{"formula": "Rb₃Cd₂Cl₇ (001) surface", "sg": "#139", "case": "film 13.1 angstroms in thickness", "xc": "HISS+SOC", "computed minimum direct energy gap [eV]": 5.153}
{"formula": "Hg2ZnSeTe2", "sg": "Cm", "case": "(010) surface, 6.6 Å film", "xc": "HSE03", "computed minimum direct energy gap [eV]": 1.599}
{"formula": "ordered Hg₀.₅Zn₀.₅O", "sg": "#166", "xc": "LDA", "computed minimum direct energy gap [eV]": 0.617}
{"formula": "Cs₂PbCl₂Br₂ (001) surface", "sg": "#139", "case": "film 8.9 angstroms in thickness", "xc": "PBEsol", "computed minimum direct energy gap [eV]": 2.318}
{"formula": "ordered Mg₀.₄Cd₀.₆S", "sg": "#166", "xc": "HSE06", "computed minimum direct energy gap [eV]": 2.417}
{"formula": "HfSe₂", "sg": "#166", "case": "two-dimensional crystal, 1-layer", "xc": "HSE12", "computed minimum direct energy gap [eV]": 2.545, "experiment": "bulk HfSe2 (1T, P-3m1): smallest direct gap = 2.02 eV (reflectivity)"}
{"formula": "K₂SCl₄Br₂ (101) surface", "sg": "#87", "case": "film 5.7 angstroms in thickness", "xc": "HSEsol", "computed minimum direct energy gap [eV]": 3.091}
{"formula": "NaBeP", "sg": "P4/nmm", "xc": "HSE06", "computed minimum direct energy gap [eV]": 2.278}
{"formula": "CsPbTlBr₆ (112̄0) surface", "sg": "#149", "case": "film 11.3 angstroms in thickness", "xc": "HSE06", "computed minimum direct energy gap [eV]": 2.586}
{"formula": "ordered Cd₀.₄Zn₀.₆S (100) surface", "sg": "#5", "case": "film 13.2 angstroms in thickness", "xc": "HSE06", "computed minimum direct energy gap [eV]": 2.183}
{"formula": "CsCNSe", "sg": "#62", "xc": "HSE06", "computed minimum direct energy gap [eV]": 4.844}
{"formula": "Rb₂PdH₄ (100) surface", "sg": "#136", "case": "film 5.8 angstroms in thickness", "xc": "PBEsol", "computed minimum direct energy gap [eV]": 3.069}